DFT results

Boltzmann equation in the hybrid HSE06 gives La₃BiO₆ (space group Cmcm) (temperature: 300) an average lattice thermal conductivity at 300 K from the Boltzmann transport equation (HSE06) of 3.81 W m-1 K-1, a lowest principal lattice thermal conductivity (LTC) at 300 K from an HSE06 phonon BTE calculation of 2.39 W m-1 K-1, a lattice thermal conductivity anisotropy ratio κ_max/κ_min at 300 K (BTE, HSE06) of 2.24, a mean relative phonon linewidth at 300 K (BTE, HSE06) of 3.43 % and a HSE06 BTE fraction of phonon thermal conductivity arising from intermode tunneling at 300 K of 10.19 %.

Boltzmann equation in r²SCAN, with Cd's mass set to 28 predicts that Sr₆CdZr(BO₃)₆ (space group R-3) (temperature: 300, mass of: Cd, mass: 28.0) has a directionally averaged κ_L at 300 K from the r2SCAN phonon BTE with one element's mass altered of 1.42 W m-1 K-1, a largest eigenvalue of κ_lat (r2SCAN, phonon BTE, T = 300 K, one element's mass altered) of 1.69 W m-1 K-1, a minimum over directions of the lattice thermal conductivity κ_l at 300 K from r2SCAN Boltzmann transport with mass substitution on one element of 1.29 W m-1 K-1, a lattice thermal conductivity anisotropy κ_max/κ_min at 300 K with one element's mass changed (BTE, r2SCAN) of 1.31, an isotopically pure average lattice thermal conductivity at 300 K (r2SCAN, BTE, one element's mass changed) of 1.43 W m-1 K-1 and a mean relative phonon linewidth at 300 K (BTE, r2SCAN, one element's mass changed) of 3.86 %.

r²SCAN predicts that Sc2InSe (space group P63/mmc) has a volume of 23 Å³/atom.

r²SCAN+U+rVV10 gives CaFeSi₂O₆ (space group C2/c) a volume of 11 Å³/atom. In the lab, it shows a volume of 11.25 Å³/atom (diffraction).

r²SCAN with the gap of HSE06, with independent particles gives rhombohedral Al₄C₃ (space group R-3m) (gap: HSE06, wavelength: 193, period: 80, width: 30, height: 150) a refractive index n of the film at 193 nm of 2.94 and a film k at 193 nm of 2.26.

r²SCAN+U gives the (10-1) surface plane of Ba₂MnO₃ (space group C2/c) a surface energy σ of 0.6 J/m^2.

r²SCAN gives θ-Ni2Si (space group P63/mmc) a shear modulus of 68 GPa and a modulus of elasticity of 185 GPa. In experiments on Ni2Si (Pnma), the Young's modulus is 160.88 GPa.

Boltzmann equation in r²SCAN, with Ti's mass set to 181 gives LuTiTaO₆ (space group P2₁/c) (temperature: 300, mass of: Ti, mass: 181.0) an off-diagonal share of the phonon thermal conductivity at 300 K from r2SCAN Boltzmann transport with one atomic species assigned a different mass of 14.47 %, a four-phonon scattering fraction for heat-carrying modes at 300 K from the Boltzmann transport equation with r2SCAN and an altered atomic mass for one element of 7.1 %, a Λ_50 at 300 K (phonon BTE, r2SCAN, mass of one element changed) of 23.6 nm, a r2SCAN phonon thermal conductivity in the a direction at 300 K from Boltzmann transport theory with one element's mass artificially altered of 4.92 W m-1 K-1, a phonon thermal conductivity along the b axis at T = 300 K from r²SCAN Boltzmann transport calculations with the mass of one atomic species modified of 3.65 W m-1 K-1 and a phonon thermal conductivity in the c direction at 300 K from the BTE with r2SCAN force constants and one element assigned a different mass of 2.61 W m-1 K-1.

an optimally tuned hybrid (PBE-based) gives Cs2NdP5O15 (space group Cc) (remark: 4f levels left out) an excess of the minimum direct energy gap over E_g as predicted by the optimally tuned hybrid of 0.06 eV, an optimally tuned short-range exact-exchange fraction of 37.4 % and a spread of the Wannier function used for tuning of 1.01 Å².

r²SCAN gives LaPdCuSi₂ (space group I-4m2) a bulk modulus of 121 GPa.

r²SCAN gives LiAlS2 (space group I-42d) a bulk modulus of 49 GPa.

r²SCAN predicts that Mn₄Fe₃Al (space group R-3m) has a formation enthalpy of 0.0 eV per atom.

Meep, on r²SCAN gives YScS2 (space group R-3m) a dense-line contrast of the mask of 99.2 % and a mask's best-focus shift between two pitches of 7.0 nm.

r²SCAN+D4 gives Bi₈Te₃ (space group R-3m) a formation enthalpy of -0.1 eV per atom.

r²SCAN predicts that MgSiO₃ post-perovskite (space group Cmcm) has a maximum over directions of the r2SCAN lattice thermal conductivity (LTC) at 300 K of 25.45 W m-1 K-1.

r²SCAN+rVV10, harmonic gives Li3Zn2Sn4 (space group P63/mmc) a single-axis r.m.s. atomic displacement √⟨u²⟩ of Zn at T = 298 K (r2SCAN meta-GGA) of 0.110 angstrom.

r²SCAN+rVV10 predicts that Sc₃Ir₂ (space group P-3m1) has a bulk modulus of 131 GPa.

r²SCAN+rVV10 gives the (102) surface plane of SrGeOSe₂ (space group P2₁2₁2₁) a surface energy σ of 0.6 J/m^2.

HSE gives Sc₃BO₆ (space group Pnma) (temperature: 300) a HSE06 κ_ph(300 K) along the crystallographic c axis from the Peierls–Boltzmann equation of 8.92 W m-1 K-1.

HSE gives CuV2O6 (space group P-1) a κ-weighted median phonon MFP (HSE06, BTE, 300 K) of 4.1 nm and a HSE06-BTE ratio of four-phonon to total scattering for heat-conducting modes at T = 300 K of 22.0 %.

the Boltzmann equation for a metal (on r²SCAN's electron-phonon coupling, with PBEsol's spin-orbit correction) gives HfTi₂N (space group Cmmm) a conduction-electron mean free path at 300 K calculated with r2SCAN plus any correction for spin-orbit interaction of 8.8 nm, a resistivity due to phonon scattering at 300 K, calculated with the r2SCAN functional and any correction for spin-orbit interaction of 21.97 micro-ohm cm, a ρ(300 K) for 8 nm × 8 nm wire (r2SCAN, SOC-corrected where applicable) of 35.1 micro-ohm cm, a Drude relaxation time at 300 K (r2SCAN, with any spin-orbit correction) of 17.7 fs, a ratio of the resistivity along the least conductive direction to that along the most conductive of 1.70 and an electrical resistivity due to phonon scattering at 300 K along the least resistive direction of 18.42 micro-ohm cm.

r²SCAN+rVV10 predicts that LaTh (space group P4/mmm) has a bulk modulus of 38 GPa.

r²SCAN gives Li₅SbO₅ (space group C2/m) a formation enthalpy of -2.0 eV per atom.

r²SCAN predicts that the (210) surface plane of Sc₃MgN (space group Pm-3m) has a surface energy σ of 1.6 J/m^2.